Calculated properties

HSE06 hybrid DFT run on BaAg7F12 (barium silver fluoride) (space group Im-3, No. 204) finished: calculated Eg = 0.39 eV
HSE06 hybrid DFT run on PtSnSe (space group Pca21), N on Se's site finished: (0/−) CTL above the VBM = 0.46 eV, (0/−) CTL below the CBM = 0.19 eV
r2SCAN meta-GGA run on Ca-Ir-Ga compound Ca2Ir2Ga3 (space group C2/m, No. 12) finished: EFG Vzz (Ir) = -27.6 ×10²¹ V/m², electric field gradient asymmetry η at the iridium nucleus = 0.53
r2SCAN+U run on CoRhTaO6 (cobalt rhodium tantalum oxide) (space group P42nm, No. 102) finished: calculated SOC-corrected band gap = 0.00 eV
r2SCAN with HSE06 band edges run on zinc pyroarsenate (Zn2As2O7) (space group C2/c, No. 15), substitutional Cl on the O site, Wyckoff position 8f (0.05, 0.35, 0.44), at the chemical potential limit most favorable to the defect finished: E_form (EF at midgap) = 1.04 eV
r2SCAN+rVV10 run on La12Co5Ir (space group C2/m), 193Ir Mössbauer spectrum finished: quadrupole splitting ΔEQ of Ir = -0.55 mm/s, EFG Vzz (Ir) = -3.56 ×10²¹ V/m², electric field gradient asymmetry η at the iridium nucleus = 0.05
r2SCAN meta-GGA run on Sc2Mg2C (scandium magnesium carbide) (space group R-3m, No. 166) finished: E_form = -0.36 eV per atom
r2SCAN meta-GGA run on BaMo2O5(SeO3)2 (space group Cmc21), at 300 K finished: percent of heat-carrying phonon scattering due to four-phonon processes = 13, off-diagonal contribution to lattice thermal conductivity in percent = 38
r2SCAN+rVV10 run on Rb3Ge2H4 (space group C2/c) finished: energy above the convex hull = 88 meV per atom, cohesive energy = 2.37 eV per atom, total density of states (TDOS) at EF = 0.05 per eV per atom, bare Sommerfeld coefficient = 0.99 mJ/(mol K²), mass per unit volume = 2.61 g/cm3
r2SCAN + SOC run on LiSrVF6 (lithium strontium vanadium fluoride) (space group P312, No. 149) finished: MAE density = -0.20 MJ/m³, magnetocrystalline anisotropy (MCA) = -0.15 meV per magnetic atom
r2SCAN meta-GGA run on AlGaN2(0001)–RhSi interface finished: interface energy = 1.27 J/m^2
r2SCAN with HSE06 band edges run on Ca3ZrSi2O9 (space group P21/c, No. 14), Ca-on-Zr antisite, in the growth environment that most promotes this defect finished: charge-state +1 formation energy (EF at the VB maximum) = 2.15 eV
r2SCAN meta-GGA run on copper(II) metavanadate (CuV2O6) (space group C2/c, No. 15), T/K = 300 finished: lattice thermal conductivity (κl) along [100] = 3.1 W m-1 K-1, lattice thermal conductivity along the b axis = 3.0 W m-1 K-1, lattice thermal conductivity along the c axis = 3.8 W m-1 K-1
r2SCAN meta-GGA run on EuPdPtAl2 (space group P4/nmm) finished: EFG Vzz (Pt) = 5.19 ×10²¹ V/m², electric field gradient asymmetry η at the platinum nucleus = 0.74
r2SCAN+U run on EuMg2Bi2 (space group P-3m1) finished: Néel temperature TN = 3.3 K, mean-field ordering temperature = 3.9 K, Curie–Weiss θ = -2.7 K, bandwidth of spin-wave excitations = 0.38 meV [experiment: Néel temperature 6.7 K (by magnetic susceptibility, on a single crystal), Curie-Weiss temperature 1.31 K (give or take 0.13, a mean over directions, from the magnetic susceptibility, on a single crystal)]
r2SCAN meta-GGA run on Pd6B (palladium boride) (space group Fddd, No. 70) finished: lowest unscreened intraband plasma energy over electric-field directions = 5.27 eV, energy of the lowest plasmon mode = 22.99 eV
r2SCAN meta-GGA run on Fr-Au-Sn compound FrAuSn2 (space group Cmcm, No. 63), recoil-free γ-ray resonance absorption by gold-197 finished: quadrupole splitting ΔEQ of Au = 2.48 mm/s, EFG Vzz (Au) = 23.1 ×10²¹ V/m², electric field gradient asymmetry η at the gold nucleus = 0.25
r2SCAN+rVV10 run on La5GeBi2 (space group Pbam, No. 55) finished: EFG Vzz (Ge) = 6.33 ×10²¹ V/m², electric field gradient asymmetry η at the germanium nucleus = 0.15, magnitude of e²qQ/h at the Ge site = 30.0 MHz, position of the highest-frequency peak in the germanium NQR spectrum = 4.99 MHz, EFG Vzz (Bi) = -12.1 ×10²¹ V/m², electric field gradient asymmetry η at the bismuth nucleus = 0.29
r2SCAN+rVV10 with HSE06 band edges run on GaSe/PbBi2Te4 vdW heterojunction (remark: this method failed a lab check: barrier for holes) finished: valence band discontinuity ΔEv (positive if higher in PbBi2Te4) = 0.827 eV
r2SCAN + SOC run on Sc-W-Mn compound Sc2WMn3 (space group C2/m, No. 12) finished: m_orb(Sc) for M ∥ [301] = -0.011 Bohr magnetons, m_orb(W) for M ∥ [301] = 0.024 Bohr magnetons, m_orb(Sc) for M ∥ b = 0.004 Bohr magnetons, m_orb(W) for M ∥ b = 0.028 Bohr magnetons
r2SCAN meta-GGA run on NaHg2O2I (space group P6222, No. 180) finished: EFG Vzz (Hg) = -60.0 ×10²¹ V/m², electric field gradient asymmetry η at the mercury nucleus = 0.06
r2SCAN + SOC run on Cr3SiB4 (space group Pmmm) finished: MAE density = 0.043 MJ/m³, magnetocrystalline anisotropy (MCA) = 0.018 meV per magnetic atom
r2SCAN shifted to the HSE06 gap run on K3Sr2TcO6 (space group C2/m) finished: n(589 nm) = 1.39
r2SCAN + SOC run on BaRh2Si9 (space group C2/c), holes (remark: The undoped crystal's own electrons and holes change the coefficient by 10 μV/K or more up to 10¹⁹ per cm³ at 300 K, up to 10²⁰ at 600 K and up to 10²⁰ at 900 K, and the second set's often at heavier doping and lower temperature too. Those values hang on the gap, and on giving electrons and holes the same relaxation time. HSE06 gives these bands a gap of 0.33 eV) finished: maximum PF/τ at 900 K = 57 ×10¹⁰ W/(m K² s)
r2SCAN meta-GGA run on La2RuIr3Ge4 (space group P-4m2) finished: magnitude of e²qQ/h at the Ru site = 58.2 MHz, position of the highest-frequency peak in the ruthenium NQR spectrum = 17.5 MHz
r2SCAN with HSE06 band edges run on hexagonal rubidium magnesium trifluoride, substitutional S on the F site, Wyckoff position 12k (0.17, 0.33, 0.58), at the defect's most favourable chemical potential limit (remark: further charges may be stable) finished: charge-state +2 formation energy (EF at the VB maximum) = -1.89 eV
r2SCAN meta-GGA run on MgFeP (magnesium iron phosphide) (space group Pnma, No. 62) finished: Néel temperature TN = 844 K, maximum spin wave speed c_max = 31 km s⁻¹, slowest spin-wave velocity vsw = 22 km s⁻¹
r2SCAN meta-GGA run on FeCoAlSi (iron cobalt aluminum silicide) (space group F-43m, No. 216) (remark: The state that began with all its spins parallel has moments of quite other sizes, and lies 19 meV per spin above this order in r2SCAN, which is far less than in the model. So its spins don't follow the model, and none of these values can be relied on) finished: mean spins by Hirshfeld partitioning (Fe) = 0.66 μB
r2SCAN + SOC run on Cr2RhC (chromium rhodium carbide) (space group R-3m, No. 166) finished: m_orb(Cr) for M ∥ [2 4 −3] = -0.012 Bohr magnetons, orbital moment of Cr with magnetisation in the [0.50 1 0.02] direction = -0.006 Bohr magnetons
HSE06 + SOC run on Ba-Ir-In compound BaIrIn4 (space group Pmma, No. 51) finished: undoped thermopower at room temperature with ∇T along c = 1 μV/K, undoped thermopower at 600 K with ∇T along c = 5 μV/K, undoped thermopower at 900 K with ∇T along c = 9 μV/K
HSE06 + SOC run on SrWON2 (space group P1, No. 1) finished: electrical conductivity per relaxation time σ/τ of the undoped material in its most conductive direction at 600 K = 1.8e-05 ×10¹⁸ per Ω m s, second-largest principal value of intrinsic σ/τ at 600 K = 1.3e-05 ×10¹⁸ per Ω m s, smallest eigenvalue of the σ/τ tensor at zero doping and 600 K = 6.3e-06 ×10¹⁸ per Ω m s
r2SCAN+rVV10 run on P212121 Ag2SiO3(001) on P4/mmm K2PtCl4(001) finished: W_sep = 0.66 J/m^2, interfacial dipole shift = 2.59 eV